rokühnite (FeCl2·2H2O): calculated and measured properties

Néel temperature
- calculated, r²SCAN+U+rVV10: 12 K
- lab: 23 K
- lab: 22.3 K

Curie-Weiss temperature
- calculated, r²SCAN+U+rVV10: 1.9 K
- lab: 5 K (along perpendicular to alpha axis (alpha in ac plane, 32° from c))
- lab: 12 K (along alpha axis (in ac plane, 32° from c))

Volume
- calculated, AM05: 12.06 Å³/atom
- calculated, DFT-r2SCAN: 12.26 Å³/atom
- calculated, SevenNet-l3i5 (machine-learned potential): 13.26 Å³/atom
- calculated, r²SCAN+rVV10: 11.94 Å³/atom
- calculated, DFT-PBE: 13.11 Å³/atom
- calculated, DFT-PBEsol: 11.77 Å³/atom
- calculated, vdW-DF-cx: 11.45 Å³/atom
- calculated, r²SCAN+U+rVV10: 12.1 Å³/atom
- lab: 12.57 Å³/atom (diffraction)
- lab: 12.06 Å³/atom (diffraction)